DFT results

Compound & Space group & Functional & Result & observed \\
\hline
PON9 & P21/c & r2SCAN+rVV10 & volume per atom 13.5 Å³ per atom & volume 14.06 Å³/atom (140 K, diffraction) \\
Zr4InSbN2 & P-6m2 & r2SCAN meta-GGA & electric field gradient Vzz at In -25.5 ×10²¹ V/m²; EFG asymmetry parameter η at the In site 0.00; absolute value of eQV_zz/h at the indium nucleus 476 MHz; position of the highest-frequency peak in the indium NQR spectrum 79.4 MHz; electric field gradient Vzz at Sb -11.4 ×10²¹ V/m²; EFG asymmetry parameter η at the Sb site 0.00 & - \\
monoclinic HgTeI & C2/m & r2SCAN+rVV10 & electric field gradient Vzz at Te 51.5 ×10²¹ V/m²; EFG asymmetry parameter η at the Te site 0.54; electric field gradient Vzz at I -43.5 ×10²¹ V/m²; EFG asymmetry parameter η at the I site 0.58; absolute value of eQV_zz/h at the iodine nucleus 724 MHz; position of the highest-frequency peak in the iodine NQR spectrum 205 MHz & - \\
monoclinic ZrCu2Te3 & P2_1/m & r2SCAN+rVV10 & Bader volume averaged over Cu sites 14.4 Å^3; Bader volume averaged over Zr sites 14.8 Å^3; Bader volume averaged over Te sites 37.3 Å^3 & - \\
tetragonal AgTi2 & I4/mmm & r2SCAN meta-GGA & Ti 3d PDOS per atom integrated over occupied states 2.9; occupied Ti 3d band centre relative to EF -1.39 eV; Ag 4d PDOS per atom integrated over occupied states 9.7; occupied Ag 4d band centre relative to EF -5.44 eV & - \\
hexagonal SnAgEr & P6_3mc & r2SCAN meta-GGA & modulus of rigidity (G) 45.9 GPa; modulus of elasticity in tension 116 GPa; Poisson ratio 0.26; density ρ 9.40 g/cm3; incompressibility K 79.4 GPa; A^U 0.19 & - \\
monoclinic ZrPu2Tl3Te6 & C2/m & r2SCAN+rVV10 & Zr 4d PDOS per atom integrated over occupied states 2.8; mean energy of the filled zirconium 4d states measured from the valence band edge -2.89 eV; Te 5s PDOS per atom integrated over occupied states 1.6; mean energy of the filled tellurium 5s states measured from the valence band edge -11.41 eV; Te 5p PDOS per atom integrated over occupied states 4.4; mean energy of the filled tellurium 5p states measured from the valence band edge -2.92 eV & - \\
orthorhombic IrSi2 & Cmce & r2SCAN meta-GGA & reflectivity for light of wavelength 450 nm 31 %; reflectivity for light of wavelength 550 nm 39 %; reflectivity for light of wavelength 633 nm 46 %; reflectivity for light of wavelength 650 nm 46 % & - \\